[r2SCAN] ordered TiSi0.5Ge0.5 [C2/m, no. 12], As at the Si position (As_{Si}), dopant: As, 25%: lattice parameter a = 5.926 Å, b = 7.363 Å, unit-cell parameter c = 2.949 Å, average distance from the dopant site to its 12 nearest neighbors = 2.890 Å, change in cell volume per atom = 2.369 %
[r2SCAN] Co5O8 [F-43m], Zn substituting for Co (4-fold site), 1 in 10 (remark: doubtful): DOS within ~0.4 eV of EF = 0.610 states/eV per atom
[SevenNet-0 (machine-learned potential)] NbTi3O8 [P2/m, no. 10], neutral vacant O site (Va_{O}) (site 1 of 4), 24-atom supercell, referenced to the pure elements: formation energy = 4.89 eV
[PBE+D3(BJ)] ordered MoS0.5Se1.5 [P3m1, no. 156]: calculated largest gap near EF = 0.674 eV, calculated HOMO-LUMO energy gap ΔEHL = 0.674 eV
[rev-vdW-DF2] IrAl, film, in (110) orientation,, ≈11 Å thick, Al → W substitution at the outermost Al sites: DOS within ~0.2 eV of EF = 0.664 states/eV per atom
[PBE] Heusler Ni2MnIn: DOS within ~0.4 eV of EF = 0.669 states/eV per atom, DOS spin polarization near EF = -32.80 %, max. atomic spin moment ms = 3.473 μ_B; vs experiment: ordered moment = 3.7 μB (for Mn, 15 K, XMCD)
[PBE] Li3Bi [P63/mmc], (0001) surface, 17.0 Å film: calculated lowest direct bandgap = 0.921 eV
[LDA] Au2AgSn [Cmcm, no. 63] (remark: doubtful: it includes the strain energy of another functional's geometry): E_f = -0.07 eV/atom
[HSE06@PBE] In6TeSSe4 [Cm, no. 8], 2D sheet, 2-layer slab (remark: doubtful): electron affinity (EA) = 3.99 eV
[r2SCAN] HfNi2Sb [P6_3/mmc, no. 194], Nb at the Hf position (Nb_{Hf}), dopant: Nb, 12.5%: DOS within ~0.4 eV of EF = 0.547 states/eV per atom
[LDA] MoSeTe [Pnma, no. 62], 2D sheet, 1-layer slab: E_f = -0.30 eV/atom
[optB88-vdW] Ca2Mg4AsN3 [Cm, no. 8], neutral Li interstitial (Li_{i}), calculated in a cell of 50 atoms: calculated HOMO-LUMO energy gap ΔEHL = 0.000 eV
[SevenNet-l3i5 (machine-learned potential)] PbZr3O4F6 [Fm-3m, no. 225], neutral O self-interstitial (O_{i}), 28-atom supercell, referenced to the pure elements: formation energy = 3.38 eV
[r²SCAN+rVV10] PtNi2CuAl6 [P3m1, no. 156], Cd at the Al position (Cd_{Al}) (next to 6 Ni), substituted fraction x = 1/18: DOS within ~0.4 eV of EF = 0.239 states/eV per atom
[SevenNet-0 (machine-learned potential)] rock-salt barium selenide [Fm-3m, no. 225], (001) surface, thickness t = 10.0 Å: surface energy γ = 0.24 J/m²
[PBEsol] ordered Ta0.5Nb0.5Co2 [F-43m, no. 216], neutral vacant Co site (Va_{Co}), calculated in a cell of 24 atoms (remark: doubtful): net spin magnetization integrated over the cell = 0.009 μ_B, max. atomic spin moment ms = 0.014 μ_B